{"formula": "Be3ZnSe4", "sg": "P-43m", "case": "at 2.5 GPa", "xc": "PET-OMat-S (machine-learned potential)", "volume [A^3/atom]": 18.2}
{"formula": "3R-MoS2", "sg": "R3m", "case": "-1% uniaxial strain along [1-100]", "xc": "DFT-LDA", "wavenumber of the lowest-lying optical phonon at the Brillouin zone centre (negative if imaginary) [1/cm]": 295.0}
{"formula": "rock-salt TaC", "sg": "Fm-3m", "xc": "r²SCAN+SOC", "volume [A^3/atom]": 11.1, "expt.": "volume 11.04 Å³/atom (diffraction)"}
{"formula": "Si7Ge", "sg": "P-43m", "xc": "HSE", "remark": "doubtful: it includes the strain energy of another functional's geometry", "enthalpy of mixing ΔH_mix with respect to pure Fd-3m germanium and Fd-3m silicon [meV per atom]": 5.628}
{"formula": "ScPdGa5", "sg": "P4/mmm", "xc": "HISS", "near-Fermi-level density of states (DOS, window half-width ≈ 0.2 eV) [states/eV per atom]": 0.308}
{"formula": "orthorhombic PbO", "case": "-0.5% biaxial strain in the (100) plane", "xc": "rVV10", "remark": "without LO-TO splitting", "ω_max(Γ) [1/cm]": 391}
{"formula": "Pb2MgN6C6O6", "sg": "R-3", "case": "on the lattice of Ba2MgN6C6O6", "xc": "GGA-PBEsol", "calculated E_gap [eV]": 3.65}
{"formula": "orthorhombic B3NP2", "sg": "No. 44", "case": "-3% uniaxial strain along [010]", "xc": "GFN1-xTB (tight binding)", "strain energy [meV per atom]": 13.43, "stress along the uniaxial loading direction (positive for tension) [GPa]": -15.11}
{"formula": "tetragonal SrRuO3", "sg": "No. 140", "case": "+1% biaxial strain in the (110) plane", "xc": "DFT-LDA", "total magnetic moment per atom [Bohr magnetons per atom]": 0.28, "expt.": "unstrained SrRuO3 (orthorhombic distorted perovskite (GdFeO3 type), Pnma): saturation moment per atom 0.28 μB (high-field magnetization)"}
{"formula": "SiSe2", "sg": "I-42d", "xc": "GGA-PBEsol", "elastic tensor component C33 [GPa]": 38.06, "elastic tensor component C44 [GPa]": 26.56, "Poisson's ratio νH in the Hill approximation": 0.226, "polycrystalline P-wave velocity [km s⁻¹]": 3.264, "transverse elastic wave velocity in the polycrystal [km s⁻¹]": 1.943, "Debye characteristic temperature from elastic data [K]": 217.8}
{"formula": "tetragonal Ti3WNi2", "sg": "No. 123", "case": "on the lattice of Ti3WIr2", "xc": "GGA-PBEsol", "c-axis resistivity–mean free path product [10⁻¹⁶ Ω m²]": 10.51}
{"formula": "Cs2MoOBr5", "sg": "I4mm", "xc": "r²SCAN", "me* [m_e]": 1.75}